{"formula": "SrMg6Au4", "sg": "P-6m2", "xc": "r2SCAN+SOC", "density of states within about 0.4 eV of the Fermi level [states/eV per atom]": 0.410}
{"formula": "ordered Bi2S0.5Te2.5", "sg": "P1", "case": "Cd on the Bi site (Cd_Bi) (site 4 of 4), substitution level 1/12", "xc": "rVV10", "calculated widest gap near the Fermi level [eV]": 0.414, "calculated gap between filled and empty levels [eV]": 0.000}
{"formula": "NpAu2Si2", "sg": "I4/mmm", "xc": "DFT (PBEsol)", "lattice constant a [Å]": 4.158, "lattice constant c [Å]": 10.35, "observed": "a = 4.248, c = 10.221 Å (diffraction)"}
{"formula": "Hf2TiPt9", "sg": "P4/mmm", "case": "neutral N in an interstitial position (N_i), 24-atom supercell, referenced to the pure elements", "xc": "TM", "remark": "doubtful: it includes the strain energy of another functional's geometry", "formation energy [eV]": 2.4}
{"formula": "Cd3S2O", "sg": "Cc", "xc": "MACE-MPA-0 (machine-learned potential)", "bulk modulus [GPa]": 62}
{"formula": "HMnCl3", "case": "2D sheet", "xc": "HSE12", "ionization potential [eV]": 7.8}
{"formula": "Al2SiSe", "sg": "I-42d", "xc": "HSE12", "mean electron effective mass [electron masses]": 0.34}
{"formula": "CaCuBi2", "sg": "P4/nmm", "xc": "r2SCAN meta-GGA", "lattice constant a [Å]": 4.543, "lattice constant c [Å]": 10.01}
{"formula": "Ga6P5Sb", "sg": "Cm", "xc": "r2SCAN meta-GGA", "volume [Å³ per atom]": 22}
{"formula": "MoCo8", "sg": "I4/mmm", "xc": "PBEsol+DMFT", "largest lasting moment of a d shell in the paramagnet [μB]": 0.474, "largest instantaneous moment of a d shell [μB]": 1.762, "mass enhancement of the quasiparticles": 1.809}
{"formula": "MgSc2Pd3 (10-10) surface", "sg": "P-3m1", "case": "4.0 Å thick", "xc": "r2SCAN meta-GGA", "density of states within about 0.2 eV of the Fermi level [states/eV per atom]": 0.545}
{"formula": "Mg2WPd9", "sg": "P4/mmm", "case": "neutral Pd antisite on the W site (Pd_W), 48-site supercell", "xc": "DFT (PBEsol)", "density of states within about 0.4 eV of the Fermi level [states/eV per atom]": 0.788}
{"formula": "In8Sn3 (110) surface", "sg": "C2/m", "case": "13.0 Å thick", "xc": "HISS", "remark": "doubtful: it includes the strain energy of another functional's geometry", "surface energy [J/m²]": 0.4}
{"formula": "Ta4CuGa", "sg": "P4/mcc", "case": "neutral Ta antisite on the Cu site (Ta_Cu), 24-site supercell", "xc": "HSE06 hybrid DFT", "density of states within about 0.4 eV of the Fermi level [states/eV per atom]": 0.496}
{"formula": "K2NiF4-type Ca2SiO4", "case": "Pd on the Si site (Pd_Si), substitution level 1/5", "xc": "DFT (PBEsol)", "remark": "doubtful", "calculated widest gap near the Fermi level [eV]": 1.993}
{"formula": "Ca2Pd3AuGa4", "sg": "C222", "case": "Sn substituting for Ga (site 2 of 3), 1 in 12", "xc": "PET-MAD-S 1.6 (machine-learned potential)", "remark": "doubtful: it relaxed to a cell whose proportions differ from the given one's by over 8%", "substitution energy [eV]": 0.2}